{"compound": "LiIrSn4", "space_group": "Fmmm", "system": "copper substituting for lithium, site fraction 1/4", "method": "SOGGA", "remark": "doubtful: it includes the strain energy of another functional's geometry", "substitution energy [eV]": 1.11}
{"compound": "CoPt3(11-20)", "space_group": "R-3m", "system": "6.8 Å thick layer", "method": "HSE12s", "work function φ [eV]": 4.88}
{"compound": "MgCu2In", "space_group": "Fm-3m", "system": "(110) surface, 6.6 Å film", "method": "PET-OMat-S (machine-learned potential)", "surface energy γ [J/m²]": 0.86}
{"compound": "Ta3In", "system": "(110) thin film, about 7 Å thick, with lead in place of the outermost indium", "method": "GGA-PBEsol", "work function φ [eV]": 4.56}
{"compound": "GaAl7P7As", "space_group": "Cm", "system": "germanium substituting for aluminum (site 1 of 7), site fraction 1/14", "method": "AM05", "computed largest spacing between adjacent energy levels near the Fermi level [eV]": 1.023, "computed E_LUMO − E_HOMO [eV]": 0.000}
{"compound": "Ca3Mg2In2(001)", "space_group": "Immm", "system": "10.5 Å thick layer", "method": "HSE06 hybrid DFT", "computed band gap [eV]": 0.00}
{"compound": "ScZrP2", "space_group": "R-3m", "system": "neutral Sc vacancy, 52-atom cell, from the pure elements", "method": "r2SCAN meta-GGA", "remark": "doubtful", "formation enthalpy [eV]": 4.12}
{"compound": "HfRh3Ge2", "space_group": "P6_3/mmc", "system": "tantalum substituting for hafnium, site fraction 1/6", "method": "GGA-PBEsol", "density of electronic states g(E) within roughly 0.4 eV on either side of the Fermi level [states/eV per atom]": 0.357}
{"compound": "Ba2CdTeO6", "space_group": "Fm-3m", "system": "(110) surface, 5.9 Å film", "method": "HSE06 hybrid DFT", "computed lowest direct band-gap energy E_dir [eV]": 2.448, "measured": "bulk Ba2CdTeO6 (I4/m): band gap 3.3 eV (powder, diffuse reflectance)"}
{"compound": "CaSn2Bi2", "space_group": "Cmcm", "method": "HSE06 hybrid DFT", "computed band gap [eV]": 0.00}
{"compound": "BaAu2GaAl", "space_group": "Cmme", "system": "Cd substituting for Au (4-fold site), 1 in 12", "method": "HSE06 hybrid DFT", "density of electronic states g(E) within roughly 0.4 eV on either side of the Fermi level [states/eV per atom]": 0.455}
{"compound": "Fe3Co2Pt(10-10)", "space_group": "P-3m1", "system": "7.0 Å thick layer", "method": "GGA-PBEsol", "computed band gap [eV]": 0.00}
{"compound": "Cs2CaCd2Te4", "space_group": "C2/m", "system": "neutral tellurium vacancy (3-fold site), 36-atom supercell, elemental reference states", "method": "GGA-PBEsol", "remark": "doubtful: it relaxed to a cell whose proportions differ from the given one's by over 8%", "formation enthalpy [eV]": 2.07}
{"compound": "PbCuTe2", "space_group": "P4/nmm", "method": "GGA-PBEsol", "density of electronic states g(E) within roughly 0.4 eV on either side of the Fermi level [states/eV per atom]": 0.254}
{"compound": "Sr2Pt3NiAl4", "space_group": "P-4m2", "system": "neutral aluminum vacancy (site 2 of 3), 30-atom supercell", "method": "HSE06 hybrid DFT", "density of electronic states g(E) within roughly 0.4 eV on either side of the Fermi level [states/eV per atom]": 0.391}
{"compound": "MgV2O2F8", "space_group": "C2/m", "system": "freestanding sheet, N = 3 layers", "method": "r2SCAN+rVV10", "electron affinity [eV]": 6.42}
{"compound": "BaIrSbO6(11-20)", "space_group": "P312", "system": "10.6 Å thick layer", "method": "r2SCAN+D3(BJ)", "magnetic moment [Bohr magnetons per atom]": 0.11}
{"compound": "Y6MgZn3Ga2", "space_group": "Cm", "method": "SevenNet-l3i5 (machine-learned potential)", "K_0 [GPa]": 60}
{"compound": "RuNiCu2Al4", "space_group": "Amm2", "system": "neutral ruthenium vacancy, 32-atom supercell, elemental reference states", "method": "PET-OMat-S (machine-learned potential)", "formation enthalpy [eV]": 1.62}
{"compound": "Mn2Ta2O7", "space_group": "C2/m", "method": "MVS", "remark": "not the ground state", "largest atomic spin magnetic moment [μB]": 4.558}
{"compound": "HfTiPt2Se8", "system": "aluminum substituting for platinum (site 1 of 2) in a sheet, site fraction 1/4", "method": "rMS-RPBEl", "work function φ [eV]": 5.42}
{"compound": "YPt2GaSi", "space_group": "P4/nmm", "method": "GGA-PBEsol", "remark": "without LO-TO splitting", "highest optical phonon frequency at Γ [cm^-1]": 423}
{"compound": "LaPtGeSi", "space_group": "P2_1/m", "system": "arsenic substituting for germanium, site fraction 1/8", "method": "HSE06 hybrid DFT", "density of electronic states g(E) within roughly 0.4 eV on either side of the Fermi level [states/eV per atom]": 0.274}
{"compound": "BaLaAl2O6", "space_group": "Fm-3m", "system": "neutral oxygen vacancy, 40-atom supercell, elemental reference states", "method": "HSE06 hybrid DFT", "remark": "doubtful: it includes the strain energy of another functional's geometry", "formation enthalpy [eV]": -1.59}
{"compound": "Co2AsTe2", "space_group": "P6_3/mmc", "method": "r2SCAN+D3(BJ)", "volume per atom [Å^3/atom]": 18.7}
{"compound": "MgTaGe", "space_group": "P4/nmm", "system": "(100) surface, 11.9 Å film", "method": "DFT-LDA", "remark": "doubtful: it includes the strain energy of another functional's geometry", "surface energy γ [J/m²]": 1.85}
{"compound": "Ga2Al5P4As3", "space_group": "R3m", "method": "PBEsol+D3(BJ)", "computed largest spacing between adjacent energy levels near the Fermi level [eV]": 1.088, "computed E_LUMO − E_HOMO [eV]": 1.088}
{"compound": "CuBSe2", "space_group": "Pna21", "system": "(010) surface, 3.7 Å film", "method": "HLE16", "ionization potential (IP) [eV]": 6.72}
{"compound": "Sc2GaAl3N6", "space_group": "P3m1", "system": "neutral scandium vacancy (site 1 of 2), 48-atom supercell", "method": "optB86b-vdW", "remark": "doubtful: the moment doesn't fit the electron count, so bands are partly filled on this k-mesh", "total spin moment per cell [μB]": 1.192, "largest atomic spin magnetic moment [μB]": 0.124}
{"compound": "Li2S", "space_group": "Pnma", "system": "(010) surface, 9.4 Å film", "method": "rMGGAC", "electron affinity [eV]": 1.20}
{"compound": "Zr3CoSi2", "space_group": "Pnma", "system": "(100) surface, 10.5 Å film", "method": "DFT-LDA", "density of electronic states g(E) within roughly 0.2 eV on either side of the Fermi level [states/eV per atom]": 0.701}
{"compound": "SnPtS2Te2", "space_group": "P3m1", "method": "r2SCAN-L", "remark": "doubtful: it includes the strain energy of another functional's geometry", "heat of formation [eV atom⁻¹]": -0.41}